Relaxed structures from a DFT study of Pb on Si's site in Si2ON2 (Cmc21)

They can include metastable forms and reference structures, such as a clean host or a free molecule. Learned potentials proposed many of the starting structures, and made any amorphous part.

A periodic cell (N32O16PbSi31, charge +1, net moment 1 μB), relaxed in DD-RSH-CAM with forces of up to 0.26 eV/Å left:
80
Lattice="8.8846 -5.5009 0 -8.8846 -5.5009 0 0 -5.5009 -9.712" pbc="T T T"
Si 2.934 -12.898 -9.688
Si 1.601 -10.193 -9.711
O -4.448 -12.565 -9.5
O 4.501 -12.574 -9.545
O 0.033 -9.887 -9.494
O 0.789 -6.21 -9.535
N 2.562 -8.984 -8.954
N -2.574 -14.377 -8.924
N 2.534 -14.35 -8.919
N -1.946 -11.656 -8.947
N 1.987 -11.671 -8.941
N 6.885 -11.645 -8.926
N -2.439 -8.911 -8.94
N 1.869 -6.427 -8.871
Si -1.551 -11.789 -7.276
Si 1.595 -11.817 -7.271
Si -2.856 -9.051 -7.275
Si 2.873 -9.077 -7.26
Si -5.997 -9.039 -7.288
Si 5.994 -9.028 -7.223
Si -1.583 -6.284 -7.25
O 0.014 -12.101 -7.095
O -4.422 -9.329 -7.06
Si 1.566 -6.325 -7.142
O 4.442 -9.325 -7.003
O -0.013 -6.551 -7.02
N 2.482 -13.062 -6.498
N -2.457 -13.037 -6.517
N -6.889 -10.307 -6.513
N -1.94 -10.292 -6.523
N 1.97 -10.315 -6.513
N 6.92 -10.282 -6.516
N 2.489 -7.575 -6.494
N -2.47 -7.544 -6.521
Si -1.548 -10.146 -4.859
Si -2.867 -7.396 -4.858
Si 6.029 -7.395 -4.853
Si 1.596 -10.171 -4.835
Si -6.011 -7.412 -4.846
Si 2.902 -7.421 -4.838
Si 1.594 -4.661 -4.845
Si -1.556 -4.649 -4.846
O 0.02 -9.881 -4.63
O -4.434 -7.152 -4.628
O 4.465 -7.12 -4.639
O 0.018 -4.405 -4.648
N 1.982 -11.675 -4.096
N -1.988 -11.631 -4.104
N -6.413 -8.912 -4.091
N -2.448 -8.889 -4.098
N 2.518 -8.909 -4.114
N 6.446 -8.89 -4.092
N 1.991 -6.165 -4.088
N -1.972 -6.145 -4.091
Si 2.899 -9.071 -2.45
Si -2.908 -9.018 -2.468
Si 7.299 -6.322 -2.461
Si -7.324 -6.276 -2.426
Si -1.559 -6.3 -2.434
Si 1.588 -6.317 -2.428
Si -2.843 -3.561 -2.434
Si 2.837 -3.553 -2.438
O -0.024 -12.046 -2.303
O -4.465 -9.28 -2.211
O 4.473 -9.308 -2.217
O 0.01 -6.607 -2.215
N 1.93 -10.264 -1.8
N -2.088 -10.332 -1.681
N -6.448 -7.569 -1.66
N -2.453 -7.561 -1.655
N 6.457 -7.575 -1.662
N -1.951 -4.813 -1.659
N 1.984 -4.826 -1.665
N 2.439 -7.59 -1.631
Pb 0.731 -9.424 -0.242
Si -2.88 -7.352 -0.007
Si -1.538 -4.657 -0.001
Si 6.909 -4.692 -0.027
Si -2.84 -1.95 -0.013
Si 2.931 -2.021 -0.043

A periodic cell (N32O16PbSi31), relaxed in DD-RSH-CAM with forces of up to 0.38 eV/Å left:
80
Lattice="8.8846 -5.5009 0 -8.8846 -5.5009 0 0 -5.5009 -9.712" pbc="T T T"
Si -2.972 -12.892 -9.708
Si -1.569 -10.193 -9.693
Si 7.1 -10.104 -9.66
Si -2.806 -7.416 -9.705
O -4.535 -12.525 -9.572
O 4.528 -12.512 -9.588
O 0.014 -9.954 -9.483
O -0.367 -14.96 -9.289
N 1.992 -11.714 -8.96
N 2.539 -9.02 -8.963
N -2.018 -11.679 -8.933
N 6.939 -11.655 -8.926
N -2.447 -8.916 -8.928
N 6.096 -8.922 -8.939
N -6.125 -8.832 -8.881
N 1.824 -6.427 -8.895
Si 1.582 -11.869 -7.299
Si -1.563 -11.833 -7.283
Si -2.805 -9.064 -7.25
Si 2.842 -9.11 -7.274
Si -1.58 -6.279 -7.255
Si -5.908 -9.074 -7.231
Si 5.932 -9.046 -7.24
Si 1.554 -6.371 -7.241
O 0.006 -12.155 -7.117
O -0.022 -6.527 -6.952
O -4.355 -9.366 -6.935
O 4.39 -9.346 -6.914
N -2.477 -13.059 -6.507
N 2.498 -13.096 -6.517
N -6.856 -10.353 -6.549
N 1.937 -10.362 -6.544
N -1.897 -10.32 -6.511
N 6.865 -10.296 -6.51
N -2.444 -7.558 -6.503
N 2.443 -7.617 -6.515
Si 1.595 -10.208 -4.873
Si -5.998 -7.472 -4.871
Si 2.898 -7.446 -4.883
Si -1.569 -4.669 -4.859
Si 1.589 -4.713 -4.884
Si -1.537 -10.17 -4.84
Si -2.852 -7.422 -4.844
Si 6.04 -7.41 -4.84
O 0.015 -4.437 -4.692
O 0.034 -9.906 -4.608
O -4.431 -7.19 -4.63
O 4.463 -7.142 -4.646
N 1.95 -11.744 -4.17
N 2.542 -8.953 -4.163
N -1.965 -11.653 -4.071
N -6.414 -8.965 -4.11
N -2.428 -8.91 -4.08
N 6.474 -8.897 -4.078
N -1.989 -6.152 -4.076
N 1.983 -6.209 -4.108
Si 2.946 -9.069 -2.517
Si -7.305 -6.382 -2.521
Si -2.883 -9.058 -2.432
Si 1.577 -6.366 -2.444
Si -1.577 -6.331 -2.416
Si 7.312 -6.292 -2.406
Si -2.799 -3.559 -2.42
Si 2.85 -3.614 -2.447
O 0.007 -12.034 -2.207
O -4.455 -9.341 -2.248
O 4.508 -9.305 -2.234
O -0.001 -6.634 -2.236
N 2.038 -10.366 -1.944
N -6.475 -7.635 -1.688
N 2.482 -7.622 -1.671
N 1.978 -4.877 -1.673
N -2.037 -10.322 -1.634
N -2.498 -7.568 -1.646
N 6.496 -7.585 -1.642
N -1.946 -4.83 -1.647
Pb 1.429 -10.106 -0.039
Si 2.975 -7.384 -0.019
Si 1.587 -4.731 -0.005
Si 2.818 -2.007 -0.019

A periodic cell (N32O16PbSi31, charge -1, net moment 1 μB), relaxed in DD-RSH-CAM with forces of up to 0.14 eV/Å left:
80
Lattice="8.8846 -5.5009 0 -8.8846 -5.5009 0 0 -5.5009 -9.712" pbc="T T T"
Si -3.03 -12.875 -9.7
Si -1.554 -10.199 -9.682
Si -2.805 -7.421 -9.701
O 4.523 -12.556 -9.648
O -4.574 -12.462 -9.603
Si 7.038 -10.07 -9.562
O 0.032 -9.977 -9.481
N 2.013 -11.734 -8.976
N 2.54 -9.006 -8.979
O -0.57 -14.918 -8.866
N -2.03 -11.684 -8.928
N 6.876 -11.65 -8.893
N -6.15 -8.888 -8.927
N -2.426 -8.917 -8.918
N 5.933 -8.913 -8.934
N 1.791 -6.374 -8.937
Si 1.595 -11.888 -7.317
Si -1.556 -11.837 -7.283
Si -5.923 -9.107 -7.299
Si 2.82 -9.094 -7.287
Si 1.535 -6.35 -7.3
Si -2.812 -9.07 -7.245
Si 5.889 -9.031 -7.222
Si -1.598 -6.269 -7.241
O 0.013 -12.151 -7.124
O -4.362 -9.379 -6.96
O -0.04 -6.511 -6.958
O 4.355 -9.32 -6.857
N -6.85 -10.365 -6.554
N 1.937 -10.372 -6.567
N -2.473 -13.052 -6.497
N 2.505 -13.125 -6.544
N -1.895 -10.324 -6.502
N 6.807 -10.299 -6.486
N -2.442 -7.569 -6.489
N 2.407 -7.607 -6.531
Si 1.619 -10.23 -4.887
Si -5.999 -7.508 -4.899
Si 2.895 -7.459 -4.906
Si -1.568 -4.667 -4.859
Si 1.598 -4.739 -4.902
Si -1.517 -10.162 -4.833
Si -2.85 -7.428 -4.833
Si 6.05 -7.39 -4.826
O 4.466 -7.139 -4.665
O 0.021 -4.462 -4.705
O 0.057 -9.906 -4.616
O -4.432 -7.219 -4.635
N 1.946 -11.782 -4.215
N 2.568 -8.971 -4.183
N -6.401 -8.997 -4.122
N -2.398 -8.904 -4.055
N 6.528 -8.867 -4.072
N 1.983 -6.231 -4.114
N -2.001 -6.146 -4.064
N -1.963 -11.628 -4.041
Si 3.007 -9.099 -2.532
Si -7.222 -6.378 -2.537
Si 1.584 -6.397 -2.451
Si 2.862 -3.641 -2.455
Si -2.865 -9.054 -2.405
Si -1.575 -6.326 -2.407
Si 7.37 -6.247 -2.375
Si -2.729 -3.518 -2.414
O -4.437 -9.363 -2.258
O 4.584 -9.191 -2.269
O 0.069 -11.95 -2.244
O -0.002 -6.648 -2.243
N 2.308 -10.474 -1.955
N -6.485 -7.684 -1.7
N 2.476 -7.656 -1.694
N 1.992 -4.906 -1.682
N -1.993 -10.284 -1.572
N -2.505 -7.553 -1.629
N 6.59 -7.563 -1.617
N -1.922 -4.82 -1.64
Pb 1.185 -10.009 -0.17
Si 2.966 -7.45 -0.032
Si 1.614 -4.744 -0.011
Si 2.774 -1.955 -0.026
